Computed values

vdW-DF-cx run on wurtzite ZnS [P63mc] finished: mean atomic volume = 19.5 A^3/atom; vs expt.: volume 19.81 Å³/atom (diffraction)
DFT (PBEsol) run on rock salt NaCl finished: modulus of rigidity (Hill average) = 15.26 GPa, Hill-averaged Young's modulus = 38.29 GPa, second-order elastic constant C11 = 55.26 GPa, second-order elastic constant C12 = 11.34 GPa, second-order elastic constant C44 = 11.92 GPa; vs expt.: shear modulus 15.3 GPa (halite), Young's modulus 40 GPa (polycrystal, hot forged), C11 48.7 GPa (cubic, single crystal, 298 K), C12 12.8 GPa (293 K), C44 12.6 GPa (rock-salt, single crystal, 293 K)
DFT (PBEsol) run on Mo2AsB [P-6m2] finished: electronic DOS in a window of about ±0.2 eV centered on the Fermi energy = 0.378 states/eV per atom, average electron speed at the Fermi level = 4.347 10⁵ m/s, modulus of rigidity (Hill average) = 138.4 GPa, Hill-averaged Young's modulus = 348.3 GPa, second-order elastic constant C11 = 349.9 GPa, second-order elastic constant C12 = 144.1 GPa
hybrid DFT (HSE06) run on zinc blende CdSe [F-43m], external pressure of 3 GPa finished: computed band gap E_g = 1.36 eV; vs expt.: CdSe (sphalerite, F-43m) at ambient pressure: band gap 1.7 eV (300 K, direct)
DFT (PBEsol) run on 2H-SiC, under biaxial strain of -1.5% in the (0001) plane finished: transverse elastic wave velocity in the polycrystal = 7.580 km/s, Debye temperature from elastic constants = 1153 K; vs expt.: unstrained SiC (phase not stated): transverse speed of sound 7640 m/s (ceramic, density 3.1 g/cm3, acoustic microscopy pulse echo), Debye temperature 1200 K (298 K)
DFT (r2SCAN) run on ordered Ta0.5Nb0.5P [P4/mmm] finished: formation energy = -0.60 eV per atom
PET-OMat-S (machine-learned potential) run on AlTiC2 [R-3m] finished: formation energy = -0.11 eV per atom
HSE06@PBE run on beta-Li3Sb, +3.6% [001]/[110] shear strain finished: computed minimum direct energy gap = 2.836 eV; vs expt.: Li3Sb (Fm-3m): smallest direct gap 3.1 eV (film, optical)
PET-OMAD-S (machine-learned potential) run on antifluorite Be2B [Fm-3m] finished: mean atomic volume = 7.9 A^3/atom; vs expt.: volume 8.49 Å³/atom (diffraction)
SevenNet-l3i5 (machine-learned potential) run on zinc-blende AlAs [F-43m], +3% uniaxial strain along [110], other dimensions held finished: E_strained − E_unstrained = 7.179 meV per atom, axial stress under uniaxial loading (tensile positive) = 3.202 GPa
WC run on NaCl-type LaSb finished: computed band gap E_g = 0.00 eV; vs expt.: band gap 0 eV (NaCl type, a metal, no gap)
DFT (LDA) run on B2 CuPd finished: isotropically averaged Drude plasma energy = 6.123 eV, directionally averaged resistivity–mean free path product = 8.440 10⁻¹⁶ Ω m², Poisson's ratio (Voigt–Reuss–Hill average) = 0.374